Relaxed structures from a DFT study of Ba on C's site in C (Fd-3m)

They can include metastable forms, forms that only their symmetry keeps from distorting, and reference structures, such as a clean host or a free molecule. Many lattices were held, and may come from another functional.

A supercell with the defect (1 Ba and 63 C atoms, charge -2), relaxed in r2SCAN:
64
Lattice="0 0 7.1222 0 -7.1222 0 7.1222 0 0" pbc="T T T"
Ba 0.445 -6.677 0.445
C 4.006 -6.677 0.445
C 2.279 -4.844 0.395
C 0.445 -3.116 0.445
C 4.006 -3.116 0.445
C 5.734 -1.388 0.395
C 5.734 -4.844 0.495
C 2.279 -1.388 0.495
C 3.113 -5.795 1.327
C 1.327 -4.009 1.327
C 4.859 -3.968 1.328
C 3.154 -2.264 1.328
C 6.686 -2.223 1.327
C 4.9 -0.437 1.327
C 6.362 -5.472 1.65
C 1.65 -0.76 1.65
C 3.986 -4.893 2.229
C 2.229 -3.137 2.229
C 5.784 -3.096 2.229
C 4.027 -1.339 2.229
C 2.279 -6.727 2.279
C 5.734 -6.627 2.279
C 0.395 -4.844 2.279
C 0.495 -1.388 2.279
C 1.327 -5.795 3.113
C 3.109 -4.013 3.109
C 4.904 -2.219 3.109
C 6.686 -0.437 3.113
C 4.859 -5.795 3.154
C 6.685 -3.968 3.154
C 1.328 -2.264 3.154
C 3.154 -0.438 3.154
C 0.445 -6.677 4.006
C 4.006 -6.677 4.006
C 2.229 -4.893 3.986
C 5.784 -4.893 4.027
C 0.445 -3.116 4.006
C 4.006 -3.116 4.006
C 2.229 -1.339 4.027
C 5.784 -1.339 3.986
C 3.154 -5.795 4.858
C 6.686 -5.795 4.899
C 1.328 -3.968 4.858
C 4.904 -4.013 4.904
C 6.685 -2.264 4.858
C 3.109 -2.219 4.904
C 1.327 -0.437 4.899
C 4.859 -0.438 4.858
C 5.734 -6.727 5.734
C 2.279 -6.627 5.734
C 0.495 -4.844 5.734
C 0.395 -1.388 5.734
C 4.027 -4.893 5.783
C 2.229 -3.096 5.783
C 5.784 -3.137 5.783
C 3.986 -1.339 5.783
C 1.65 -5.472 6.362
C 6.362 -0.76 6.362
C 4.9 -5.795 6.685
C 3.154 -3.968 6.685
C 6.686 -4.009 6.685
C 4.859 -2.264 6.685
C 1.327 -2.223 6.685
C 3.113 -0.437 6.685

A supercell with the defect (1 Ba and 215 C atoms, charge -2), relaxed in r2SCAN:
216
Lattice="0 0 10.6834 0 -10.6834 0 10.6834 0 0" pbc="T T T"
Ba 0.453 -10.245 0.437
C 4.015 -10.238 0.445
C 7.56 -10.238 0.444
C 5.787 -8.454 0.444
C 2.291 -8.392 0.392
C 0.446 -6.669 0.444
C 4.039 -6.645 0.439
C 7.536 -6.645 0.448
C 2.23 -4.896 0.444
C 5.787 -4.896 0.444
C 9.345 -4.896 0.444
C 0.445 -3.124 0.445
C 4.038 -3.147 0.449
C 7.536 -3.148 0.439
C 9.283 -1.4 0.392
C 5.787 -1.339 0.444
C 9.285 -8.394 0.498
C 2.292 -1.401 0.499
C 3.123 -9.357 1.325
C 6.669 -9.342 1.34
C 1.327 -7.559 1.325
C 4.9 -7.561 1.334
C 8.402 -7.511 1.338
C 3.123 -5.783 1.334
C 6.663 -5.772 1.334
C 10.233 -5.778 1.34
C 1.341 -4.014 1.341
C 4.911 -4.02 1.335
C 8.452 -4.009 1.334
C 3.173 -2.282 1.339
C 6.674 -2.232 1.334
C 10.248 -2.232 1.325
C 4.905 -0.45 1.341
C 8.45 -0.436 1.325
C 9.916 -9.025 1.658
C 1.661 -0.77 1.664
C 5.787 -10.238 2.229
C 4.004 -8.461 2.222
C 7.537 -8.442 2.241
C 2.223 -6.679 2.222
C 5.782 -6.672 2.229
C 9.333 -6.646 2.241
C 0.446 -4.896 2.229
C 4.012 -4.902 2.229
C 7.563 -4.891 2.229
C 2.242 -3.147 2.242
C 5.793 -3.121 2.229
C 9.352 -3.113 2.222
C 4.038 -1.351 2.242
C 7.57 -1.332 2.222
C 2.291 -10.29 2.29
C 9.285 -10.184 2.289
C 0.392 -8.394 2.289
C 0.498 -1.4 2.29
C 1.327 -9.357 3.123
C 4.9 -9.348 3.122
C 3.112 -7.571 3.111
C 6.664 -7.559 3.123
C 1.335 -5.783 3.122
C 4.895 -5.788 3.117
C 8.45 -5.773 3.123
C 3.124 -4.02 3.124
C 6.679 -4.004 3.117
C 10.239 -4.009 3.122
C 4.911 -2.233 3.124
C 8.462 -2.221 3.111
C 6.674 -0.444 3.122
C 10.248 -0.436 3.123
C 8.402 -9.345 3.171
C 10.236 -7.511 3.171
C 1.34 -2.282 3.172
C 3.173 -0.449 3.172
C 0.446 -10.238 4.014
C 4.039 -10.243 4.037
C 7.536 -10.234 4.037
C 2.223 -8.461 4.003
C 5.782 -8.453 4.01
C 9.333 -8.442 4.036
C 4.005 -6.679 4.004
C 7.563 -6.672 4.01
C 0.442 -6.645 4.037
C 2.231 -4.901 4.011
C 5.787 -4.896 4.007
C 9.344 -4.891 4.01
C 0.451 -3.148 4.037
C 4.012 -3.121 4.011
C 7.57 -3.114 4.004
C 2.243 -1.352 4.037
C 5.792 -1.34 4.011
C 9.352 -1.332 4.003
C 3.123 -9.348 4.899
C 6.663 -9.348 4.91
C 10.233 -9.342 4.904
C 1.335 -7.56 4.899
C 4.895 -7.566 4.894
C 8.45 -7.559 4.909
C 3.118 -5.788 4.894
C 6.676 -5.785 4.898
C 10.239 -5.772 4.91
C 1.335 -4.02 4.91
C 4.899 -4.008 4.898
C 8.457 -4.004 4.894
C 3.124 -2.233 4.91
C 6.679 -2.227 4.894
C 10.239 -2.232 4.899
C 1.341 -0.45 4.904
C 4.911 -0.444 4.91
C 8.451 -0.444 4.899
C 2.23 -10.238 5.786
C 5.787 -10.238 5.786
C 9.345 -10.238 5.786
C 0.446 -8.454 5.786
C 4.012 -8.453 5.781
C 7.563 -8.453 5.791
C 2.231 -6.672 5.781
C 5.787 -6.675 5.786
C 9.344 -6.672 5.791
C 0.446 -4.896 5.786
C 4.008 -4.896 5.786
C 7.566 -4.896 5.786
C 2.23 -3.121 5.791
C 5.787 -3.117 5.786
C 9.344 -3.121 5.781
C 0.446 -1.339 5.786
C 4.012 -1.339 5.791
C 7.563 -1.34 5.781
C 1.341 -9.342 6.668
C 4.911 -9.348 6.662
C 8.452 -9.348 6.674
C 3.124 -7.559 6.663
C 6.679 -7.566 6.678
C 10.239 -7.561 6.674
C 1.335 -5.772 6.663
C 4.899 -5.784 6.675
C 8.457 -5.788 6.678
C 3.117 -4.004 6.678
C 6.675 -4.008 6.675
C 10.239 -4.02 6.662
C 1.335 -2.232 6.674
C 4.895 -2.226 6.678
C 8.45 -2.233 6.663
C 10.233 -0.45 6.668
C 3.123 -0.444 6.674
C 6.663 -0.444 6.663
C 4.038 -10.233 7.535
C 7.536 -10.243 7.535
C 2.242 -8.441 7.535
C 0.451 -6.645 7.535
C 0.441 -3.147 7.535
C 9.332 -1.351 7.535
C 0.445 -10.238 7.559
C 5.793 -8.453 7.562
C 9.352 -8.461 7.569
C 4.012 -6.672 7.561
C 7.57 -6.679 7.568
C 2.23 -4.891 7.562
C 5.787 -4.896 7.565
C 9.344 -4.902 7.562
C 4.005 -3.114 7.569
C 7.562 -3.121 7.561
C 2.223 -1.332 7.569
C 5.782 -1.339 7.562
C 3.173 -9.344 8.4
C 4.911 -7.559 8.449
C 1.34 -7.51 8.4
C 3.124 -5.773 8.449
C 8.45 -4.02 8.449
C 10.235 -2.282 8.4
C 6.664 -2.233 8.449
C 1.325 -0.434 8.45
C 8.401 -0.449 8.4
C 10.248 -9.357 8.45
C 6.674 -9.348 8.451
C 8.462 -7.571 8.461
C 6.679 -5.788 8.456
C 10.239 -5.783 8.451
C 1.335 -4.009 8.451
C 4.895 -4.004 8.456
C 3.111 -2.22 8.462
C 4.9 -0.444 8.451
C 9.283 -10.29 9.283
C 2.292 -10.183 9.282
C 5.787 -10.238 9.344
C 0.498 -8.392 9.283
C 4.038 -8.441 9.331
C 5.792 -6.672 9.343
C 2.243 -6.645 9.33
C 0.446 -4.896 9.344
C 4.012 -4.891 9.343
C 7.563 -4.901 9.343
C 5.782 -3.121 9.343
C 9.332 -3.147 9.331
C 0.391 -1.401 9.282
C 7.536 -1.352 9.33
C 7.57 -8.461 9.35
C 9.352 -6.679 9.35
C 2.223 -3.113 9.351
C 4.004 -1.332 9.351
C 1.661 -9.018 9.912
C 9.909 -0.77 9.912
C 8.45 -9.357 10.247
C 4.905 -9.342 10.232
C 6.674 -7.56 10.238
C 10.248 -7.559 10.247
C 3.173 -7.51 10.234
C 1.341 -5.778 10.232
C 4.911 -5.772 10.238
C 8.451 -5.783 10.238
C 3.123 -4.009 10.238
C 6.663 -4.02 10.238
C 10.233 -4.014 10.232
C 8.401 -2.282 10.234
C 1.325 -2.233 10.248
C 4.9 -2.232 10.238
C 6.669 -0.45 10.232
C 3.124 -0.434 10.248

A supercell with the defect (1 Ba and 63 C atoms, charge -2), relaxed in HSE06 with r2SCAN's correction to the forces for the k-mesh:
64
Lattice="0 0 7.0868 0 -7.0868 0 7.0868 0 0" pbc="T T T"
Ba 0.446 -6.645 0.439
C 3.989 -6.643 0.44
C 2.269 -4.819 0.395
C 0.445 -3.1 0.44
C 3.989 -3.1 0.44
C 5.707 -1.381 0.395
C 5.708 -4.82 0.484
C 2.269 -1.381 0.485
C 3.098 -5.764 1.32
C 1.321 -3.988 1.319
C 4.835 -3.947 1.319
C 3.139 -2.25 1.32
C 6.652 -2.21 1.32
C 4.876 -0.433 1.319
C 6.33 -5.442 1.642
C 1.645 -0.756 1.643
C 3.97 -4.869 2.214
C 2.22 -3.119 2.215
C 5.757 -3.082 2.214
C 4.007 -1.332 2.215
C 2.269 -6.688 2.265
C 5.708 -6.599 2.264
C 0.401 -4.82 2.264
C 0.49 -1.381 2.265
C 1.321 -5.764 3.095
C 4.835 -5.764 3.136
C 3.095 -3.991 3.093
C 6.652 -3.947 3.136
C 1.322 -2.25 3.136
C 4.879 -2.206 3.093
C 3.138 -0.434 3.136
C 6.652 -0.433 3.095
C 0.445 -6.643 3.983
C 3.989 -6.643 3.983
C 2.22 -4.869 3.965
C 5.757 -4.869 4.001
C 0.444 -3.1 3.983
C 3.988 -3.1 3.983
C 2.22 -1.331 4.002
C 5.757 -1.332 3.965
C 3.139 -5.764 4.833
C 1.322 -3.947 4.833
C 6.652 -2.25 4.833
C 4.835 -0.434 4.833
C 6.652 -5.764 4.874
C 4.879 -3.991 4.877
C 3.095 -2.207 4.877
C 1.321 -0.433 4.874
C 5.707 -6.688 5.702
C 2.269 -6.598 5.702
C 0.49 -4.819 5.702
C 0.4 -1.381 5.702
C 4.007 -4.869 5.752
C 2.22 -3.082 5.752
C 5.757 -3.119 5.752
C 3.97 -1.331 5.752
C 1.645 -5.44 6.327
C 6.329 -0.756 6.327
C 3.138 -3.947 6.649
C 4.835 -2.25 6.649
C 4.876 -5.764 6.65
C 6.652 -3.988 6.65
C 1.321 -2.209 6.65
C 3.097 -0.433 6.65

A supercell with the defect (1 Ba and 63 C atoms, charge -2), relaxed in PBEsol with r2SCAN's correction to the forces for the k-mesh:
64
Lattice="0 0 7.1099 0 -7.1099 0 7.1099 0 0" pbc="T T T"
Ba 0.449 -6.668 0.438
C 4.001 -6.665 0.441
C 2.276 -4.835 0.397
C 0.447 -3.11 0.441
C 4.001 -3.11 0.441
C 5.727 -1.385 0.397
C 5.728 -4.837 0.485
C 2.276 -1.385 0.486
C 3.107 -5.783 1.324
C 1.326 -4.001 1.324
C 4.852 -3.961 1.325
C 3.148 -2.257 1.325
C 6.674 -2.216 1.324
C 4.892 -0.435 1.324
C 6.351 -5.46 1.646
C 1.651 -0.759 1.65
C 3.983 -4.885 2.222
C 2.228 -3.129 2.222
C 5.776 -3.091 2.222
C 4.021 -1.336 2.222
C 2.276 -6.709 2.271
C 5.728 -6.622 2.27
C 0.403 -4.837 2.27
C 0.491 -1.385 2.271
C 1.326 -5.783 3.106
C 4.852 -5.781 3.146
C 3.105 -4.004 3.103
C 6.673 -3.961 3.146
C 1.328 -2.257 3.147
C 4.895 -2.214 3.103
C 3.148 -0.437 3.147
C 6.674 -0.435 3.106
C 0.447 -6.665 3.996
C 4.001 -6.666 3.996
C 2.228 -4.884 3.977
C 5.776 -4.885 4.015
C 0.447 -3.11 3.996
C 4.002 -3.11 3.996
C 2.227 -1.336 4.016
C 5.775 -1.336 3.977
C 3.148 -5.781 4.85
C 1.328 -3.96 4.849
C 6.672 -2.257 4.85
C 4.851 -0.437 4.849
C 6.674 -5.783 4.891
C 4.895 -4.004 4.893
C 3.105 -2.214 4.893
C 1.325 -0.434 4.89
C 5.727 -6.709 5.721
C 2.276 -6.62 5.722
C 0.491 -4.835 5.721
C 0.401 -1.385 5.722
C 4.021 -4.884 5.77
C 2.227 -3.091 5.77
C 5.775 -3.129 5.77
C 3.982 -1.336 5.77
C 1.651 -5.457 6.347
C 6.348 -0.759 6.347
C 4.892 -5.783 6.671
C 3.148 -3.96 6.67
C 6.674 -4.001 6.671
C 4.851 -2.257 6.67
C 1.325 -2.216 6.672
C 3.107 -0.434 6.672
